DFT results

DD-r2SCANH with spin-orbit coupling run on double perovskite Ba2YSbO6 in Fm-3m finished: calculated bandgap energy = 7.01 eV
hybrid DFT (HSE06) run on orthorhombic LaCuMgTe3 in Cmcm finished: calculated bandgap energy = 1.10 eV
hybrid DFT (HSE06) run on Ra2BiTaO6 in Cm finished: calculated bandgap energy = 3.26 eV
hybrid DFT (HSE06) run on tetragonal Cs2AgCl4 in I4/mmm finished: calculated bandgap energy = 0.00 eV
DD-r2SCANH with spin-orbit coupling run on monoclinic RbLiMgO2 in C2/m finished: calculated bandgap energy = 6.85 eV
hybrid DFT (HSE06) run on orthorhombic LaThTaO6 in Cmc2_1 finished: calculated bandgap energy = 4.86 eV
DFT (r2SCAN) run on tetragonal Fe2Pt in I4/mmm finished: calculated bandgap energy = 0.00 eV
DFT (r2SCAN) run on orthorhombic ScCr2B4 in Immm finished: calculated bandgap energy = 0.00 eV
HSEsol run on rhombohedral MgZnTe2 in R3m finished: calculated bandgap energy = 2.38 eV
an optimally tuned hybrid with spin-orbit coupling run on rock-salt BaPo finished: calculated bandgap energy = 1.77 eV
DFT (r2SCAN) run on NaYbW2O8 in I-4 finished: calculated bandgap energy = 0.80 eV
DFT (PBE) run on orthorhombic TaNbNi2B2 in Pmn2_1 finished: calculated bandgap energy = 0.00 eV
r2SCAN+rVV10 run on orthorhombic Ba5In4Te4S7 in Imm2 finished: calculated bandgap energy = 1.61 eV [measured: band gap = 2.13 eV (optical absorption edge)]
hybrid DFT (HSE06) run on monoclinic KBiCdO4 in P2_1/m finished: calculated bandgap energy = 2.21 eV
hybrid DFT (HSE06) run on triclinic K2Tl8Se5 in P1 finished: calculated bandgap energy = 0.73 eV
r2SCAN+U+rVV10 run on Li11Mn2Br2Cl13 in Immm finished: calculated bandgap energy = 3.33 eV
DFT (r2SCAN) run on MnCrO2 in C2/c finished: calculated bandgap energy = 0.48 eV
hybrid DFT (HSE06) run on tetragonal Cs2CuAuH6 in I4/mmm finished: calculated bandgap energy = 3.01 eV
HSEsol run on tetragonal BeB2S4 in P-42m finished: calculated bandgap energy = 2.56 eV
r2SCANh run on SrHfO3 in Pnma finished: calculated bandgap energy = 5.67 eV [measured: SrHfO3 (Pnma): band gap = 6.1 eV (film, spectroscopic ellipsometry)]
r2SCAN+rVV10 run on rhombohedral Eu(PF6)Br in R3m finished: calculated bandgap energy = 1.70 eV
hybrid DFT (HSE06) run on tetragonal Li7AsF4 in I4/mmm finished: calculated bandgap energy = 2.44 eV
hybrid DFT (HSE06) run on orthorhombic TlBi2O4Br in Pba2 finished: calculated bandgap energy = 0.72 eV
r2SCAN+U+rVV10 run on rhombohedral InF3 in R-3c finished: calculated bandgap energy = 5.12 eV [measured: band gap = 8.2 eV]
DD-r2SCANH with spin-orbit coupling run on K2Pb2O3 in I213 finished: calculated bandgap energy = 2.42 eV
hybrid DFT (HSE06) run on cubic IrPS in P2_13 finished: calculated bandgap energy = 2.71 eV
hybrid DFT (HSE06) run on orthorhombic NaTlTaF7 in Cmcm finished: calculated bandgap energy = 6.35 eV
hybrid DFT (HSE06) run on AgLu2CuTe4 in R3m finished: calculated bandgap energy = 1.25 eV
hybrid DFT (HSE06) run on ZnTlP in P213 finished: calculated bandgap energy = 1.23 eV
DFT (r2SCAN) run on Ta5Ni4Os3 in P4/mmm finished: calculated bandgap energy = 0.00 eV
hybrid DFT (HSE06) run on (NH4)2B4O7·H2O in Fdd2 finished: calculated bandgap energy = 6.45 eV
hybrid DFT (HSE06) run on trigonal KAg3S2 in P-3m1 finished: calculated bandgap energy = 2.59 eV